crystal; symmetry; system; method; remark; result; observed
Te4S; P3221; -; r²SCAN+rVV10; -; K0 23 GPa; -
Ta2Ru4CdSn; P4/mmm; -; r²SCAN+rVV10; -; "ρ 13.24 g/cm³; signed distance to the hull of all other phases (positive above) -43 meV atom⁻¹; cohesive energy of the solid 6.39 eV per atom"; -
Zr4Pt2N; Fd-3m; (211)-oriented surface; r2SCAN; -; surface formation energy 2.13 J/m²; -
TlCuTe2; P-4m2; temperature: 300, mass of: Tl, mass: 114.8; Boltzmann equation in PET-MAD, on a structure that the potential relaxed and DFT didn't, with Tl's mass set to 114.8; -; "MLIP-BTE ⟨κl⟩ at room temperature with one element assigned a different mass 6.95 W m⁻¹ K⁻¹; phonon thermal conductivity κph in the best heat-conducting direction at room temperature with the mass of one atomic species altered (Boltzmann transport, machine learning interatomic potential) 7.57 W m⁻¹ K⁻¹; Boltzmann-transport lattice thermal conductivity κl along the poorest-conducting direction at room temperature from a machine-learned force field after mass substitution on one element 5.69 W m⁻¹ K⁻¹; κ_lat anisotropy (max/min) at room temperature from the phonon BTE using an ML potential, with mass substitution on one element 1.33; MLIP-BTE mean phonon thermal conductivity κph at room temperature with no isotopic disorder and the atomic mass of one element replaced 7.04 W m⁻¹ K⁻¹; average fractional linewidth Γ/ω at room temperature from the ML-potential phonon BTE with a fictitious mass for one atomic species 1.45 %"; -
alpha-Si3N4; P31c; -; HSE06; -; volume per atom 10.4 Å^3/atom; volume 10.49 Å³/atom (diffraction)
Mg2TeSe; P63/mmc; -; r²SCAN+rVV10; -; formation energy per atom -1.21 eV per atom; -
Cr2SiO5; I41/amd; -; r2SCAN; -; K0 211 GPa; -
ZnGaGeN3; C2221; -; HISS; -; "computed bandgap energy Eg from HISS 3.79 eV; computed excess of the smallest direct bandgap over the fundamental bandgap at the HISS level 0.00 eV"; ZnGaGeN3 (alloy, P63mc): band gap 3.03 eV (diffuse reflectance)
BaMg2Ga2N4; P4/m; -; r2SCAN; -; formation energy per atom -0.80 eV per atom; -
ScRh2In; I4/mmm; -; r2SCAN; -; formation energy per atom -0.90 eV per atom; -
Zn2AuGaTe4; I-42m; -; r2SCAN; -; volume per atom 29.3 Å^3/atom; -
CsFeAlH6; P312; (10-11)-oriented surface, without spin polarization; r²SCAN+rVV10; may be polar; surface formation energy 0.48 J/m²; -
Au2In3; P-3m1; -; linear response in r²SCAN; -; λe-ph 0.79; -
PrNdW2N6; P21/m; -; r²SCANh; -; formation energy per atom -1.12 eV per atom; -
beryl (Be3Al2Si6O18); -; -; r²SCAN, at 300 K with vibrations; -; r2SCAN volume at room temperature including vibrational effects 11.76 Å^3/atom; volume 11.64 Å³/atom (diffraction)
GeAs3; R-3m; -; r2SCAN; -; formation energy per atom 0.00 eV per atom; -